DFT results

Q: What does optB88-vdW give for tetragonal SrAg2S2 (I4/mmm)?
A: The average volume per atom is 22 Å³ per atom.

Task: estimate the rev-vdW-DF2 result for orthorhombic In3B3N4Sb2 (Amm2).
Answer: average volume per atom 18 Å³ per atom

Q: What does r2SCAN give for monoclinic Ag2Sb2SeS5 (Cm) (external pressure of 3 GPa)?
A: The average volume per atom is 23 Å³ per atom.

Task: estimate the PBEsol result for hexagonal ScV2B6 (P6/mmm) (P6/mmm-type order, 50% pairs of dissimilar atoms).
Answer: average volume per atom 8 Å³ per atom

Q: What does r2SCAN give for triclinic C14H18Br2At2N2 (P-1) (external pressure of 4.5 GPa)?
A: The average volume per atom is 10 Å³ per atom.

Task: estimate the OFR2 result for Sr2Zn4GeSi3 (P-4m2) (-1% biaxial strain in the (001) plane).
Answer: average volume per atom 19 Å³ per atom

Task: estimate the MS-B86bl result for rutile RuO2 (-0.5% biaxial strain parallel to (110)).
Answer: average volume per atom 11 Å³ per atom
In the lab, unstrained RuO2 (P42/mnm) shows a volume of 10.46 Å³/atom (diffraction).

Task: estimate the revTPSS result for tetragonal ScPb2TaO6 (P4/mmm) (external pressure of 16 GPa).
Answer: average volume per atom 12 Å³ per atom

Task: estimate the PBEsol result for orthorhombic CuNi2AuIn2 (Cmmm) ([001] axis strained uniaxially by -1.5%).
Answer: average volume per atom 17 Å³ per atom

Q: What does r2SCAN+rVV10 give for monoclinic W2Ta3Ni (Cm)?
A: The average volume per atom is 16 Å³ per atom.

Q: What does PBEsol give for tetragonal Fe2C (I4/mcm)?
A: The average volume per atom is 9 Å³ per atom.

Q: What does rev-vdW-DF2 give for monoclinic CoSb3Se3S5 (Cm) (remark: doubtful: the cells may differ in a second way, such as a distortion that only some of them made, so their differences needn't come from the stated change)?
A: The average volume per atom is 23 Å³ per atom.

Task: estimate the HSE06 result for rhombohedral ZnInAsSe (R3m) (+3% biaxial strain parallel to (0001)).
Answer: average volume per atom 27 Å³ per atom

Task: estimate the GFN1-xTB (tight binding) result for monoclinic Pb2Se3 (C2/c) (remark: doubtful: it relaxed to a cell whose proportions differ from the given one's by over 8%).
Answer: average volume per atom 26 Å³ per atom

Q: What does r2SCAN give for Li2HgGeS3Se (P1) (P1 order with 50% unlike pairs)?
A: The average volume per atom is 22 Å³ per atom.

Task: estimate the r2SCAN result for rhombohedral Lu2VNiO6 (R-3).
Answer: average volume per atom 11 Å³ per atom

Task: estimate the rev-vdW-DF2 result for ZrP2O6H2 (P-3m1) (-1.6% biaxial strain in the (0001) plane).
Answer: average volume per atom 13 Å³ per atom
Experimentally, unstrained ZrP2O6H2 (P-3m1) has a volume of 12.89 Å³/atom (diffraction).

Task: estimate the vdW-DF3-opt2 result for alpha-Ga2O3.
Answer: average volume per atom 10 Å³ per atom
When Ga2O3 (C2/m) is measured, the volume is 10.44 Å³/atom (273 K, diffraction).

Task: estimate the r2SCAN result for rhombohedral In2Ga5P7 (R3m).
Answer: average volume per atom 22 Å³ per atom

Q: What does MACE-MPA-0 (machine-learned potential) give for rhombohedral Pb4SnSe2Te3 (R3m) (external pressure of 2 GPa)?
A: The average volume per atom is 31 Å³ per atom.

Task: estimate the PET-MAD-S 1.6+D3(BJ) (machine-learned potential) result for monoclinic C4Br2F6Te (C2/c) (external pressure of 1.5 GPa).
Answer: average volume per atom 16 Å³ per atom

Task: estimate the HSE06 result for monoclinic B2SbAs (Cm) ([100] axis strained uniaxially by +3%).
Answer: average volume per atom 16 Å³ per atom

Q: What does BEEF-vdW give for NbAs2 (C2/m) (+2.4% biaxial strain in the (001) plane)?
A: The average volume per atom is 19 Å³ per atom.
When unstrained NbAs2 (C2/m) is measured, the volume is 18.01 Å³/atom (295 K, diffraction).

Q: What does PET-OMat-S (machine-learned potential) give for CuAg5Sn2 (Pm) (-1% uniaxial strain along [001]) (remark: doubtful: this method may have relaxed the cell to another structure than the given one)?
A: The average volume per atom is 19 Å³ per atom.

Q: What does mBEEF give for tetragonal Ir2PtPd (P4/mmm)?
A: The average volume per atom is 14 Å³ per atom.

Q: What does r2SCAN give for cubic V6NiGa (Pm-3)?
A: The average volume per atom is 13 Å³ per atom.

Q: What does MACE-MPA-0 (machine-learned potential) give for orthorhombic Cu2HgSnSe4 (Pmm2)?
A: The average volume per atom is 26 Å³ per atom.
Experiment gives Cu2HgSnSe4 (I-42m) a volume of 24.25 Å³/atom (diffraction).

Task: estimate the HISS result for PtCoO2 delafossite.
Answer: average volume per atom 10 Å³ per atom

Task: estimate the PBEsol result for monoclinic In2Al4N3Sb3 (Cm).
Answer: average volume per atom 20 Å³ per atom

Task: estimate the HSE06 result for tetragonal ErAgTe2 (P-42_1m) (external pressure of 4 GPa).
Answer: average volume per atom 27 Å³ per atom

Q: What does LDA give for cubic CuIn3 (Pm-3m)?
A: The average volume per atom is 20 Å³ per atom.

Q: What does CHGNet 0.3.0+D3(BJ) (machine-learned potential) give for rhombohedral MgZnSSe (R3m) (-1% biaxial strain parallel to (10-10))?
A: The average volume per atom is 22 Å³ per atom.